With HSE06 hybrid DFT, we obtain for a neutral Te interstitial in MgCd4Zn2Te7 in Imm2 (28-atom cell) a theoretical widest DOS gap near the Fermi level EF of 1.169 eV and a theoretical energy gap between occupied and unoccupied states of 1.169 eV.

Calculations on an As_Se center (next to 1 Bi and 5 Sb) in Bi2Sb4Se3Te6 in P1, no. 1 (sublattice concentration 1/6) with HSE06+D3(BJ) yield a theoretical widest DOS gap near the Fermi level EF of 0.323 eV and a theoretical energy gap between occupied and unoccupied states of 0.000 eV.

With r2SCAN meta-GGA, we obtain for Mg11MnB4N12 in Cm, no. 8 (short dopant–dopant distance) a theoretical widest DOS gap near the Fermi level EF of 0.560 eV and a theoretical energy gap between occupied and unoccupied states of 0.560 eV.

With r2SCANh, we obtain for a Rb_Cs center in CsKMgPb in P21/m, no. 11 (with 25% rubidium) a theoretical widest DOS gap near the Fermi level EF of 0.564 eV and a theoretical energy gap between occupied and unoccupied states of 0.564 eV.

Calculations on Ag2CdSiS4 in Pmn21, no. 31 with HSE06 hybrid DFT yield a theoretical widest DOS gap near the Fermi level EF of 2.208 eV and a theoretical energy gap between occupied and unoccupied states of 2.208 eV. Measurements on Ag2CdSiS4 (Pmn21) find a band gap of 2.56 eV (powder, diffuse reflectance).

With HSE06 hybrid DFT, we obtain for a Cd_Ga center (site 6 of 6) in ordered In0.25Ga0.75P0.875As0.125 in R3m, no. 160 (sublattice concentration 1/18) a theoretical widest DOS gap near the Fermi level EF of 1.607 eV and a theoretical energy gap between occupied and unoccupied states of 0.000 eV.

Calculations on a Bi_Cd center (site 2 of 2) in ordered CdGe0.5Si0.5P2 in I-4, no. 82 (sublattice concentration 1/10) with EV93 yield a theoretical widest DOS gap near the Fermi level EF of 0.946 eV and a theoretical energy gap between occupied and unoccupied states of 0.000 eV.

With DFT-LDA, we obtain for an I_Te center (next to 2 Bi, 3 K and 1 Sc) in K2ScBiTe4 in P2/m, no. 10 (sublattice concentration 1/16) a theoretical widest DOS gap near the Fermi level EF of 1.401 eV and a theoretical energy gap between occupied and unoccupied states of 0.000 eV.

With M06-HF, we obtain for BaLa2ZnO5 in I4/mcm, no. 140 a theoretical widest DOS gap near the Fermi level EF of 11.54 eV and a theoretical energy gap between occupied and unoccupied states of 11.54 eV. As measured, it has an optical gap of 4.7 eV (roughly, from a Tauc plot for an indirect gap, at an unstated temperature, by diffuse reflectance, on a powder).

Calculations on BaTiV2O8 in C2/m, no. 12 with HISS yield a theoretical widest DOS gap near the Fermi level EF of 4.558 eV and a theoretical energy gap between occupied and unoccupied states of 4.558 eV.

With HSE06 hybrid DFT, we obtain for Ge5Si in P-1, no. 2 a theoretical widest DOS gap near the Fermi level EF of 0.981 eV and a theoretical energy gap between occupied and unoccupied states of 0.981 eV.

Calculations on S substituting for O (4-fold site) in ZnGeO3 in Pnma (1 in 24) with DFT-LDA yield a theoretical widest DOS gap near the Fermi level EF of 1.533 eV and a theoretical energy gap between occupied and unoccupied states of 1.533 eV.

With DFT (PBEsol), we obtain for a F_O center (4-fold site) in Ba2Sc2O5 in Cm, no. 8 (sublattice concentration 1/20) (remark: doubtful: the cell, or its vacuum, may be too small for this result) a theoretical widest DOS gap near the Fermi level EF of 1.760 eV and a theoretical energy gap between occupied and unoccupied states of 0.451 eV.

With HSE06 hybrid DFT, we obtain for Cd substituting for In (site 1 of 2) in YScInN3 in C2 (1 in 6) a theoretical widest DOS gap near the Fermi level EF of 2.564 eV and a theoretical energy gap between occupied and unoccupied states of 0.000 eV.

Calculations on magnesium carbodiimide (MgCN2) in R-3m, no. 166 with DD-r2SCANH yield a theoretical widest DOS gap near the Fermi level EF of 6.631 eV and a theoretical energy gap between occupied and unoccupied states of 6.631 eV.

With DFT (PBEsol), we obtain for an As_S center (site 1 of 2) in Cu2CdSiS3Te in Cm, no. 8 (sublattice concentration 1/12) a theoretical widest DOS gap near the Fermi level EF of 0.429 eV and a theoretical energy gap between occupied and unoccupied states of 0.000 eV.

With SOGGA, we obtain for a Pb_Ge center in GST-124 (GeSb2Te4) in R3m, no. 160 (sublattice concentration 1/4) a theoretical widest DOS gap near the Fermi level EF of 0.239 eV and a theoretical energy gap between occupied and unoccupied states of 0.239 eV.

Calculations on Ir substituting for V in Ni3V2O8 in Cmce (1 in 4) with TM yield a theoretical widest DOS gap near the Fermi level EF of 0.347 eV and a theoretical energy gap between occupied and unoccupied states of 0.347 eV. In experiments on undoped Ni3V2O8 (Kagome staircase, Cmce), the band gap is 2.29 eV (single crystal, 300 K, optical absorption).

Calculations on BaIn2O4 in Fd-3m, no. 227 with HSE06 hybrid DFT yield a theoretical widest DOS gap near the Fermi level EF of 3.067 eV and a theoretical energy gap between occupied and unoccupied states of 3.067 eV. Measurements on BaIn2O4 (monoclinic, P21/c) find a band gap of 2.8 eV (powder, diffuse reflectance).

With PBE0, we obtain for a Zn_Hg center (site 1 of 2) in ordered Mg0.2Cd0.4Hg0.4Te in Cm, no. 8 (sublattice concentration 1/6) a theoretical widest DOS gap near the Fermi level EF of 1.844 eV and a theoretical energy gap between occupied and unoccupied states of 1.844 eV.

Calculations on a neutral Li vacancy in FrLiWO4 in I-4 (28-atom cell) with HSE12 yield a theoretical widest DOS gap near the Fermi level EF of 5.961 eV, a theoretical energy gap between occupied and unoccupied states of 0.000 eV, a total spin moment per cell of 1 μB and a largest on-site spin moment of 0.120 μB.

With HSE06 hybrid DFT, we obtain for an Al substitutional on Bi in tetragonal zircon bismuth vanadate (site fraction 1/6) a theoretical widest DOS gap near the Fermi level EF of 4.151 eV and a theoretical energy gap between occupied and unoccupied states of 4.151 eV.

With DFT-LDA, we obtain for a neutral P vacancy (site 3 of 4) in Al5P4Sb in Cm (50-atom cell) (remark: doubtful) a theoretical widest DOS gap near the Fermi level EF of 0.308 eV.

Calculations on S substituting for O (site 4 of 4) in Ti3GeO8 in P2 (1 in 32) with HSE06 hybrid DFT (remark: doubtful: the cell isn't fully relaxed) yield a theoretical widest DOS gap near the Fermi level EF of 2.907 eV and a theoretical energy gap between occupied and unoccupied states of 2.907 eV.

Calculations on Zn substituting for Ni in O1-NiO2 in P-3m1 (16.7% Zn) with HSE06+D3(BJ) yield a theoretical widest DOS gap near the Fermi level EF of 0.919 eV, a theoretical energy gap between occupied and unoccupied states of 0.912 eV, a total spin moment per cell of 2 μB and a largest on-site spin moment of 0.321 μB.

With HISS, we obtain for a W_As center (3-fold site) in arsenic(III) selenide (As2Se3) in C2/m, no. 12 (sublattice concentration 1/12) (remark: doubtful: the run may have ended in a false, metastable or unconverged electronic or spin state) a theoretical widest DOS gap near the Fermi level EF of 0.700 eV, a theoretical energy gap between occupied and unoccupied states of 0.700 eV, a total spin moment per cell of 1 μB and a largest on-site spin moment of 0.778 μB. Experiment gives undoped As2Se3 (amorphous) an optical gap of 1.73 eV (optical absorption and reflectivity).

With DFT (PBEsol), we obtain for Sc4In2AlN7 in C2/m, no. 12 a theoretical widest DOS gap near the Fermi level EF of 0.926 eV and a theoretical energy gap between occupied and unoccupied states of 0.926 eV.

With HISS, we obtain for Fe4TiSi3 in P4/mmm, no. 123 a theoretical widest DOS gap near the Fermi level EF of 1.738 eV and a theoretical energy gap between occupied and unoccupied states of 1.738 eV.

With r2SCAN+D3(BJ), we obtain for BeCd3S2Te2 in R3m, no. 160 a theoretical widest DOS gap near the Fermi level EF of 0.579 eV and a theoretical energy gap between occupied and unoccupied states of 0.579 eV.

With DFT (PBEsol), we obtain for vanadium at the Zr position in zirconium orthogermanate (ZrGeO4) in I41/a, no. 88 (sublattice concentration 1/8) (remark: doubtful) a theoretical widest DOS gap near the Fermi level EF of 1.389 eV.

Calculations on chalcopyrite cadmium silicon diarsenide with DFT-LDA yield a theoretical widest DOS gap near the Fermi level EF of 0.453 eV and a theoretical energy gap between occupied and unoccupied states of 0.453 eV. In the lab, it shows a band gap of 1.55 eV (chalcopyrite, at Γ).

With HSE06+D3(BJ), we obtain for an As_Se center in Bi3SbSeTe5 in R3m, no. 160 (sublattice concentration 1/4) a theoretical widest DOS gap near the Fermi level EF of 0.438 eV and a theoretical energy gap between occupied and unoccupied states of 0.000 eV.